Computed values

monoclinic NbTiGe2Si2 in C2 / PET-OMat-S (machine-learned potential) / cell volume per atom: 15.4 Å^3/atom
cubic ordered ZnTe0.25Se0.75 in P-43m / PBE / cell volume per atom: 25.0 Å^3/atom
hexagonal TiWC2 in P-6m2 / r2SCAN / cell volume per atom: 11.9 Å^3/atom
monoclinic BiSbTe2S in Cm / PBE+D3(BJ) / cell volume per atom: 30.2 Å^3/atom
monoclinic VTaO5 in P21/m / CHGNet 0.3.0 (machine-learned potential) / cell volume per atom: 13.4 Å^3/atom; vs measured: VTaO5 (Pnma): volume = 16.19 Å³/atom (diffraction)
monoclinic TiSiO4 (titanium orthosilicate) in P21 / PBEsol / cell volume per atom: 20.5 Å^3/atom
cubic HfCaSrGeO6 in F-43m / PBEsol / cell volume per atom: 12.0 Å^3/atom
orthorhombic TiSe (titanium(II) selenide) in Pnma / r2SCAN / cell volume per atom: 17.5 Å^3/atom; vs measured: volume = 17.56 Å³/atom (diffraction)
orthorhombic ordered K0.5Na0.5Ta0.5Nb0.5O3 in Pmmm / MACE-MPA-0 (machine-learned potential) / cell volume per atom: 13.0 Å^3/atom
monoclinic SnTiW2S8 in C2/m / r2SCAN / cell volume per atom: 20.8 Å^3/atom
monoclinic InSc4LaN6 in C2/m / r2SCAN / cell volume per atom: 12.9 Å^3/atom
hexagonal CrBe2 in P63/mmc / MACE-MPA-0 (machine-learned potential) / cell volume per atom: 8.8 Å^3/atom
monoclinic NbTaO5 in P21/m / PET-OMAD-S (machine-learned potential) / cell volume per atom: 13.8 Å^3/atom
orthorhombic ordered YSc1.5In1.5N4 in Pmm2 / PET-OMat-S (machine-learned potential) / cell volume per atom: 12.9 Å^3/atom
zinc-blende AlP in F-43m / PET-OMAD-S+D3(BJ) (machine-learned potential) / cell volume per atom: 20.0 Å^3/atom
rhombohedral NiMnAs2O6 in R3m / PBEsol / cell volume per atom: 11.8 Å^3/atom